Simulation summary

crystal	symmetry	lab value	functional	volume [Å³ per atom]
Y₂Se₂Te	I4̄m2	-	PBE	34
LiF (lithium fluoride)	Fm3̄m	volume = 8.17 Å³/atom (diffraction)	LDA	8